## Ge3N4 (space group P31c), Mn on Ge's site
r2SCAN, against HSE06's band edges results
donor level below the CBM: 2.43 eV
acceptor level above the VBM: 2.22 eV
depth ΔE of the deepest defect level from the closer of E_c and E_v: 1.57 eV
peak emission energy E_em of the defect: 1.57 eV
classical barrier for nonradiative carrier capture: 0.95 eV

## Ruddlesden–Popper NaNdTiO₄ (space group No. 113)
r2SCAN results
atomic volume: 12.9 Å3/atom

## Y₂Al₃ (space group No. 71)
r2SCAN results
B_0: 74 GPa

## ScGe₃ (space group No. 63)
r2SCAN results
mean linear thermal expansion coefficient at 300 K within the full quasi-harmonic approximation (r2SCAN): 15.5 10⁻⁶/K
fraction of the positive contribution to thermal expansion canceled by modes with negative Grüneisen parameters at 300 K (r2SCAN): 0.00 %

## NbW₅ (space group No. 65), slab: large
RPBE results
E_ads(O) from RPBE: -1.83 eV

## calcium tetraboride (space group No. 62)
r2SCAN results
magnetization M: 0.00 μB per atom

## Ta8Sn (space group I4/mmm), (001) surface
r2SCAN results
remark: on (001), next to Ta
r2SCAN final-state (FS) energy of H₂O split into neighbouring adsorbates: -2.96 eV

## Fe₃In(221) (space group No. 221)
r2SCAN results
electron work function: 4.20 eV

## Cu₂MgSiSe₃S (space group No. 8)
HSE06 results
calculated minimum direct band gap: 2.27 eV
calculated fundamental gap including spin–orbit effects: 2.23 eV

## Ni₄Zn₃Si (space group No. 123)
r2SCAN results
B_0: 174 GPa

## Cu₂GeSeS₂ (space group No. 44)
r2SCAN+rVV10 results
ΔH_f: -0.38 eV atom⁻¹

## Ti6PtAu (space group Pm-3)
r2SCAN results
atomic volume: 16.2 Å3/atom

## In2(TeO3)3 (space group Pnma), (100) surface
the study of adsorption in HSE06+D4 (starting from r2SCAN's structures) results
ΔE_H* (HSE06+D4): 0.48 eV

## Tl₂Hg₃Te₄(001) (space group No. 15)
r2SCAN+rVV10 results
specific surface energy: 0.27 J m-2

## RaGe₇N₁₀ (space group No. 7)
r2SCAN results
shear modulus of elasticity: 76 GPa
elastic modulus: 192 GPa

## tetragonal silicon disulfide
HSE06 results
calculated bandgap: 4.03 eV

## Sr2NiMoO6 (space group I4/m)
r2SCAN+U+rVV10 results
magnetization M: 0.00 μB per atom

## Ca₂BiO₂(AsO₄) (space group No. 36), (130) facet
r2SCAN results
H₂O adsorption energy (ΔE_ads) at a cationic metal or metalloid center: -1.05 eV
CO adsorption energy (ΔE_ads) at a cationic metal or metalloid center: -0.38 eV
ΔΔE_ads(CO − H₂O) at a metal/metalloid ion site: 0.67 eV

## zinc diphosphide (space group No. 44)
r2SCAN results
B_0: 83 GPa
expt.: ZnP2 (P41212): bulk modulus = 63.6 GPa (single crystal, ultrasonic velocities)

## Tb₇CoI₁₂ (space group No. 148)
r2SCAN results
ΔH_f: -1.43 eV atom⁻¹

## CaHfSi₂O₇(001) (space group No. 5)
the study of adsorption in HSE06+D4 (starting from r2SCAN's structures) results
E_ads of CO (HSE06+D4): -1.30 eV

## zinc gallate (space group No. 74)
HSE06 results
calculated minimum direct band gap: 3.38 eV
ρ: 6.21 g/cm³
ΔE vs. competing phases: 62 meV per atom
expt.: ZnGa2O4 (spinel, Fd-3m): density = 6.17 g/cm³ (single crystal)

## Li₂AuGe(110) (space group No. 216)
r2SCAN+rVV10 results
specific surface energy: 0.99 J m-2

## Bi₂Ta₃S₆ (space group No. 193)
r2SCAN results
ΔH_f: -1.02 eV atom⁻¹